Calculated properties

Th2Ag (space group I4/mcm); PET-OMat-S (machine-learned potential); cell volume per atom 28.3 A^3/atom [experimental value: volume 28.06 Å³/atom (diffraction)]
ordered AlP₀.₈As₀.₂ (space group #44); RPBE; directional harmonic mean hole mass ⟨1/mh*⟩⁻¹ 0.452 m_0
EuIn2Si2 (space group P4mm), -2.4% uniaxial strain along [001]; DFT-PBEsol; cell length a 4.403 Å; c-axis lattice parameter 6.948 Å; ρ_calc 5.396 g/cm3; mean nearest-neighbour distance 2.772 Å; shortest Si–neighbor distance in the first coordination shell 2.670 Å; maximum first-shell Si–neighbour separation r_max 3.172 Å
β-Sn₃N₄ (space group #176), initialized in the P63 phase; r2SCAN+D3(BJ)+SOC; enthalpy of formation 0.17 eV/atom
TiSnS4 (space group P-3m1), +1.6% biaxial strain in the (0001) plane; DFT (LDA); cell volume per atom 19.9 A^3/atom
fluorite-type CoSi2 (space group Fm-3m), at 3 GPa; LAK; cell volume per atom 12.5 A^3/atom [experimental value: CoSi2 (Fm-3m) at ambient pressure: volume 12.87 Å³/atom (diffraction)]
ordered In₀.₅Ga₀.₅Se (space group #156); r2SCAN+rVV10; computed E_gap 0.75 eV
lanthanum bismuth iron oxide LaBiFe₂O₆ (space group #146); DFT-PBEsol; DOS near EF (about ±0.2 eV) 0.424 states/eV per atom; spin polarisation in the vicinity of the Fermi level -99.65 %; maximum atom-resolved spin moment 3.251 μB
delta-WN, strained +5.4% in shear between [112̄0] and [0001]; DFT-PBEsol; mean nearest-neighbour distance 2.137 Å; shortest N–neighbor distance in the first coordination shell 2.137 Å; maximum first-shell N–neighbour separation r_max 2.239 Å
InGaAsSb (space group #25); r2SCAN+rVV10 (remark: doubtful: it includes the strain energy of another functional's geometry); enthalpy of formation -0.24 eV/atom
Zn2PF (space group P-6m2); DFT (LDA) (remark: doubtful); DOS near EF (about ±0.2 eV) 0.087 states/eV per atom
ScCu2InO4 (space group P-3m1), +2% biaxial strain in the (0001) plane, other dimensions held; DFT-PBE; elastic strain energy 8.217 meV/atom; half-trace of the in-plane stress tensor (compression negative) 4.574 GPa
CdCl2-type NiCl₂, under biaxial strain of -1.5% in the (0001) plane; B3LYP; net magnetic moment μ 0.67 μ_B/atom
alpha′-Ag₃In; PET-MAD-S 1.6 (machine-learned potential); cell volume per atom 18.4 A^3/atom [experimental value: volume 17.79 Å³/atom (diffraction)]
K2PO3F (space group Pnma), -1.2% uniaxial strain along [100]; DFT-r2SCAN; elastic strain energy 0.562 meV/atom; stress along the uniaxial loading direction (positive for tension) -0.632 GPa
Pd-Cu-Co-Sn compound PdCuCoSn (space group #156); DFT-PBEsol (remark: doubtful); DOS near EF (about ±0.2 eV) 0.666 states/eV per atom
lanthanum scandium oxide LaScO₃ (space group #164); HSEsol; computed E_gap 4.57 eV [experimental value: LaScO3 (Pnma): band gap 6.0 eV (onset of optical conductivity)]
BeCd2HgSe4 (space group Pm); DFT-PBE; enthalpy of formation -0.51 eV/atom
PtIrGe2 (space group Pmc21); TPSS; cell volume per atom 16.0 A^3/atom
strontium scandium tantalum oxide Sr₂ScTaO₆ (space group #123); MACE-MPA-0 (machine-learned potential); frequency of the lowest Γ-point optical mode (negative values denote imaginary frequencies) -87.78 cm-1
BaSrNi6 (space group P3m1); DFT-PBE; cell length a 6.676 Å; c-axis lattice parameter 11.06 Å
aluminum gallium nitride AlGa₂N₃ (space group #44), external pressure of 8 GPa; HSE06@PBE; computed E_gap 4.08 eV [experimental value: AlGa2N3 (alloy, P63mc): band gap 4.09 eV (film, photoluminescence peak)]
scandium aluminum oxide ScAlO₃ (space group #161); DFT (LDA) (remark: doubtful); me* 2.87 m_0
In₃AlPAs₃ (space group #160), under biaxial strain of +1.5% in the (0001) plane; DFT (LDA); cell volume per atom 26.0 A^3/atom
Ga₃Al₄PAs₆ (space group #8), under biaxial strain of +2% in the (100) plane; PET-MAD-S 1.6 (machine-learned potential); cell volume per atom 23.2 A^3/atom
barium magnesium phosphide BaMg₂P₂ (space group #164); PBE+D3(BJ); cell volume per atom 24.8 A^3/atom
lead bromide PbBr₂ (space group #62), under uniaxial strain of -2% in the [100] direction; optB88-vdW; computed E_gap 2.44 eV
TaNbC2 (space group P-6m2), +2.4% biaxial strain in the (10-10) plane; DFT-PBE; DOS near EF (about ±0.2 eV) 0.212 states/eV per atom; elastic strain energy 24.79 meV/atom; half-trace of the in-plane stress tensor (compression negative) 14.45 GPa
NaLiMg2F6 (space group Amm2), -2% biaxial strain in the (100) plane; DFT-r2SCAN; cell volume per atom 9.9 A^3/atom
Ca-Fe-Mo-Bi compound Ca₂FeMoBi₄ (space group #115), external pressure of 6 GPa; DFT-PBE; cell volume per atom 24.0 A^3/atom
CuPt-ordered In₀.₅Ga₀.₅Sb (space group #160); DFT-PBEsol; ρ_calc 5.622 g/cm3; mean nearest-neighbour distance 2.695 Å; cell length a 4.468 Å; c-axis lattice parameter 21.94 Å; average distance from the Sb site to its 4 nearest neighbors 2.740 Å
Li-Pd-Ga compound LiPdGa₂ (space group #225), external pressure of 10 GPa; DFT (LDA); DOS near EF (about ±0.2 eV) 0.206 states/eV per atom; Fermi velocity averaged over the Fermi surface 11.05 10⁵ m/s